Lattice constant a: calculated and measured

### Os2Hg2O7 (Fd-3m)
| source | value | notes |
|---|---|---|
| DFT-PBE | 10.37 Å | calculated |
| measured | 10.249 Å | cubic pyrochlore, 300 K, powder XRD |
| measured | 10.245 Å | cubic pyrochlore, 300 K, powder XRD on crushed crystal |

### GaMo4S8 (F-43m)
| source | value | notes |
|---|---|---|
| DFT-PBE | 9.814 Å | calculated |
| DFT-HSE06 | 9.738 Å | calculated |
| OFR2 | 9.724 Å | calculated |
| PBE0 | 9.739 Å | calculated |
| DFT (LDA) | 9.592 Å | calculated |
| DFT-PBEsol | 9.665 Å | calculated |
| DFT-r2SCAN | 9.79 Å | calculated |
| AM05 | 9.674 Å | calculated |
| measured | 9.74 Å | diffraction |

### ScSbNi2O6 (R3)
| source | value | notes |
|---|---|---|
| PBE+U | 5.225 Å | calculated |
| DFT-r2SCAN | 5.163 Å | calculated |
| measured | 5.164 Å | 100 K, neutron powder diffraction |
| measured | 5.169 Å | powder, 300 K, synchrotron X-ray diffraction |
| measured | 5.163 Å | powder, 20 K, synchrotron X-ray diffraction |

### RbAgO (I4/mmm)
| source | value | notes |
|---|---|---|
| DFT-PBEsol | 9.95 Å | calculated |
| DFT-r2SCAN | 10.05 Å | calculated |
| DFT-PBE | 10.2 Å | calculated |
| measured | 10.025 Å | - |

### GdNi3Al9 (R32)
| source | value | notes |
|---|---|---|
| PBE+U | 7.299 Å | calculated |
| measured | 7.301 Å | diffraction |

### Sc2Co21B6 (Fm-3m)
| source | value | notes |
|---|---|---|
| DFT-PBE | 10.54 Å | calculated |
| measured | 10.542 Å | W2Cr21B6 type (tau) |

### CsCuC2 (P42/mmc)
| source | value | notes |
|---|---|---|
| DFT-HSE06 | 4.955 Å | calculated |
| DFT-r2SCAN | 4.906 Å | calculated |
| measured | 4.941 Å | X-ray powder diffraction |

### michenerite (PdBiTe)
| source | value | notes |
|---|---|---|
| DFT-r2SCAN | 6.726 Å | calculated |
| measured | 6.642 Å | - |
| measured | 6.656 Å | cobaltite type |
| measured | 6.646 Å | michenerite |
| measured | 6.651 Å | michenerite |

### ScAg2Al (Fm-3m)
| source | value | notes |
|---|---|---|
| DFT-PBEsol | 6.511 Å | calculated |
| DFT-PBE | 6.61 Å | calculated |
| measured | 6.564 Å | - |

### KZn13 (Fm-3c)
| source | value | notes |
|---|---|---|
| DFT-PBEsol | 12.11 Å | calculated |
| measured | 12.38 Å | NaZn13 type |
| measured | 12.36 Å | X-ray powder diffraction |

### Nd4InSbS9 (P43212)
| source | value | notes |
|---|---|---|
| DFT-PBE | 10.24 Å | calculated |
| PBE+D3 | 10.06 Å | calculated |
| DFT-HSE06 | 10.2 Å | calculated |
| PBE0 | 10.2 Å | calculated |
| DFT (LDA) | 9.935 Å | calculated |
| DFT-r2SCAN | 10.21 Å | calculated |
| r2SCAN+D4 | 10.16 Å | calculated |
| DFT-PBEsol | 10.03 Å | calculated |
| measured | 10.072 Å | 293 K, diffraction |

### cubic Rb2SnI6
| source | value | notes |
|---|---|---|
| DFT-r2SCAN | 11.7 Å | calculated |
| DFT-PBE | 11.88 Å | calculated |
| DFT-PBEsol | 11.46 Å | calculated |
| measured | 11.6 Å | K2PtCl6 type |

### cubic MoF6
| source | value | notes |
|---|---|---|
| r2SCAN+rVV10 | 6.262 Å | calculated |
| measured | 6.23 Å | body-centred cubic |

### Zr9Pd11 (I4/m)
| source | value | notes |
|---|---|---|
| DFT-r2SCAN | 10.4 Å | calculated |
| measured | 10.31 Å | - |

### RhTe6Cl3 (R-3c)
| source | value | notes |
|---|---|---|
| r2SCAN+D3(BJ) | 14.4 Å | calculated |
| measured | 14.248 Å | single crystal, 293 K, single-crystal X-ray diffraction |

### YAl (Pm-3m)
| source | value | notes |
|---|---|---|
| DFT-PBEsol | 3.564 Å | calculated |
| DFT-r2SCAN | 3.602 Å | calculated |
| measured | 3.754 Å | CsCl type, 298 K |